First-principles data

r²SCAN gives Sc3RuIr2Al3 (No. 189) a volume of 17 Å³/atom. As measured, Ta (P-421m) has a volume of 18.44 Å³/atom (295 K, diffraction). EAM (force field) predicts that fcc Ta has a volume of 18 Å³/atom. vdW-DF2 predicts that Pb5ZnSe6 (No. 12) (under uniaxial strain of +1% in the [001] direction) has a calculated smallest direct gap of 0.882 eV. optB88-vdW gives Sr2Te3 (No. 2) (constrained to the Sr2Se3 lattice) a hole mass (harmonic mean over directions) of 0.206 m_e. HSE06 predicts that Pd3Ni3Ag2AuGa6 (R3) has a volume of 16 Å³/atom. PET-OMat-S (machine-learned potential) gives Hf3ZrIn2C2 (No. 164) (ordered P-3m1 structure with 17% unlike-atom pairs) a bulk modulus of 121 GPa. r²SCAN gives C4H14F2CoN2O6 (No. 14) (remark: without LO-TO splitting) a highest zone-center phonon frequency of 3639 cm-1. HSE06 gives Cs6TeSO8F2 (F-43m) (-1.5% biaxial strain in the (111) plane) a calculated smallest direct gap of 4.193 eV, an energy relative to the unstrained cell of 1.822 meV/atom and a mean in-plane stress, positive in tension of -0.660 GPa. PBEsol gives Fe2Co2Al (No. 166) a lowest optical phonon at the zone centre (negative if imaginary) of 216.8 cm⁻¹. r²SCAN predicts that BaZrPbO5 (No. 15) has a formation energy of -2.6 eV/atom. r²SCAN+D3(BJ) predicts that C3H5N3O8 (No. 36) (remark: doubtful) has a hole mass (harmonic mean over directions) of 6.234 m_e. vdW-DF3-opt1 predicts that LaRhTl4Si2 (No. 123) has a volume of 24 Å³/atom.